Calculated properties

ordered Cd₀.₂₅Zn₀.₇₅Se (space group Pmm2, No. 25) by HSE06@PBE -> theoretical min. direct gap 1.774 eV [experiment: Cd0.25Zn0.75Se (alloy, F-43m): band gap 2.46 eV (film, 15 K, photoluminescence)]
C1 Cd1 Se1 Zr1 (space group P3m1, No. 156), -1% strain applied along the [0001] axis by DFT-r2SCAN -> strain-induced change in total energy 0.451 meV/atom, uniaxial stress (tension positive) -0.641 GPa
B4 MgSe by DFT-PBEsol -> theoretical energy band gap 2.53 eV [experiment: MgSe (zinc blende, F-43m): band gap 4.05 eV (300 K)]
As1 K3 (space group Fm3̄m, No. 225) by DFT-PBEsol -> unit-cell edge length a 8.033 angstrom, D_calc 2.463 g cm⁻³, average nearest-neighbor distance ⟨dNN⟩ 3.478 angstrom, minimum first-shell distance around K 3.478 angstrom, largest K–ligand distance in the first coordination shell 3.478 angstrom [experiment: As1 K3 (P63/mmc): density 2.14 g/cm³]
LiFeO2 (space group P63mc), +1.5% biaxial strain in the (0001) plane by MACE-MPA-0 (machine-learned potential) (remark: not the ground state) -> cell volume per atom 10.1 Å3/atom
Cu2Se (space group Pn-3m), at 4.5 GPa by DFT-HSE06 -> theoretical min. direct gap 2.769 eV [experiment: Cu2Se (fluorite, Fm-3m) at ambient pressure: band gap 1.2 eV (300 K, direct, uncertain)]
Ag9 Bi1 In1 Sn1 (space group Amm2, No. 38), +1.5% strain applied along the [100] axis by DFT-PBEsol -> unit-cell edge length a 4.243 angstrom, lattice parameter b 5.933 angstrom, unit-cell parameter c 17.72 angstrom, D_calc 10.52 g cm⁻³, average nearest-neighbor distance ⟨dNN⟩ 2.892 angstrom, minimum first-shell distance around Ag 2.867 angstrom
rutile-type IrO₂, -2% strain applied along the [110] axis by DFT-r2SCAN (remark: without LO-TO splitting) -> highest phonon wavenumber at q = 0 (without LO–TO splitting) 799 cm-1 [experiment: unstrained IrO2 (rutile, P42/mnm): highest zone-centre phonon 752 cm⁻¹ (A1g, highest of Raman-active modes only, Raman scattering)]
In1 N4 Sc2 Y1 (space group I4̄m2, No. 119), +0.75% biaxial strain parallel to (001) by DFT-PBE -> theoretical energy band gap 0.75 eV
Pt3Ni3Ge2Si (space group Pm), -4.5% biaxial strain in the (001) plane by PET-OMat-S (machine-learned potential) -> cell volume per atom 13.4 Å3/atom
Al1 Ga1 Li2 O4 (space group C2/m, No. 12), +1% biaxial strain parallel to (001) by DFT-PBE -> theoretical energy band gap 4.54 eV
Ag1 Mo2 Pt1 (space group Pmm2, No. 25), -1% strain applied along the [001] axis by PET-OMAD-S (machine-learned potential) -> strain-induced change in total energy 1.516 meV/atom, uniaxial stress (tension positive) -3.177 GPa